Computed values

CO2 (carbon dioxide) (space group Pbcn, no. 60), at 1 GPa | HISS | mean electron mass: 0.72 electron masses
Re4Fe2PtPd3 (space group P4mm) | PBEsol+DMFT | calculated band gap: 0.00 eV
Ag2LiPCl6 (space group R3, no. 146), biaxially strained by -1% in the (0001) plane | HSE06+D3 | calculated band gap: 4.44 eV
C7H10NO5P (space group P-1) | HSE06+D3(BJ) (remark: doubtful) | hole mass (harmonic mean over directions): 2.581 m_e
tetragonal lutetium digermanate | DFT (PBEsol) | calculated smallest direct gap: 3.626 eV
PtRhLaSi2 (space group P4/nmm, no. 129) | SevenNet-l3i5 (machine-learned potential) | bulk modulus: 140 GPa
Lu2SbTe (space group Fd-3m) | PET-MAD-S 1.6 (machine-learned potential) | longitudinal speed of sound in a polycrystal: 3.564 km/s | transverse speed of sound in a polycrystal: 2.009 km/s | elastic Debye temperature: 221.0 K
CoMo2W (space group R-3m, no. 166) | DFT (r2SCAN) | density of states within about 0.2 eV of the Fermi level: 0.759 states/eV per atom | mean Fermi velocity: 5.035 10⁵ m/s | spin polarisation near the Fermi level: 4.73 % | largest spin moment on one atom: 1.702 μB
RuTiHf2O8 (space group C2/m, no. 12) | DFT (r2SCAN) | density: 7.609 g/cm³ | mean distance to the nearest neighbour: 1.983 Å | lattice constant a: 9.381 Å | lattice constant b: 6.284 Å | lattice constant c: 4.693 Å | β of the conventional cell: 90.65 °
CdMg2Li9O3 (space group P-3m1, no. 164) | hybrid DFT (HSE06) | calculated band gap: 0.00 eV
TiFe2Ga5 (space group I4/mmm) | PET-OMat-S (machine-learned potential) | shear modulus (Hill average): 44.74 GPa | Young's modulus (Hill average): 117.6 GPa | elastic constant C11: 156.0 GPa | elastic constant C12: 103.9 GPa | elastic constant C13: 80.64 GPa | elastic constant C33: 122.6 GPa
Pb3ZnO4 (space group Amm2, no. 38) | G0W0+BSE | median energy of the optical transitions: 4.014 eV
ordered Pd2AgMg0.5Zn0.5 (space group P4/mmm, no. 123) | DFT (PBEsol) (remark: without LO-TO splitting) | top optical phonon: 305 cm⁻¹
Ga2CdCoSr (space group P4/mmm, no. 123), at the lattice parameters of SrCoZnGa2 | DFT (LDA) | net moment: 0.00 μB per atom
fcc elemental lithium | MACE-MPA-0 (machine-learned potential) | bulk modulus: 13 GPa [measured: Li (Im-3m): bulk modulus = 11.5 GPa (compressibility)]
CdSnZn2Te4 (space group Ama2) | hybrid DFT (HSE06) | calculated band gap: 0.91 eV
rhombohedral SrUO4 | DFT (PBEsol) | static permittivity: 20.4
InSc2S (space group R-3m, no. 166), uniaxial [1-100] strain of +3% | hybrid DFT (HSE06) | density of states within about 0.2 eV of the Fermi level: 0.372 states/eV per atom | mean Fermi velocity: 4.853 10⁵ m/s | energy relative to the unstrained cell: 5.972 meV/atom | uniaxial stress, positive in tension: 3.143 GPa
In2Al4As5Sb (space group P3m1) | MACE-MPA-0+D3(BJ) (machine-learned potential) | volume: 25.5 Å³ per atom
SiSe2 (space group Pa-3) | r2SCAN+D3(BJ) | energy of formation: -0.01 eV per atom [measured: SiSe2 (Ibam): formation enthalpy = -180 kJ/mol (298 K, thermochemical tables)]
Co2Si (space group P63/mmc) | SevenNet-l3i5 (machine-learned potential) | volume: 10.8 Å³ per atom [measured: Co2Si (Pnma): volume = 10.89 Å³/atom (diffraction)]
AlW6Ti (space group R-3m, no. 166) | r2SCAN+SOC | volume: 15.7 Å³ per atom
Ta7Co6 (space group R-3m), +1% biaxial strain in the (0001) plane | DFT (r2SCAN) | volume: 14.3 Å³ per atom
Ag2GeS3 (space group Cm) | DFT (r2SCAN) (remark: doubtful: it includes the strain energy of another functional's geometry) | energy relative to the Imm2 order: 122.9 meV/atom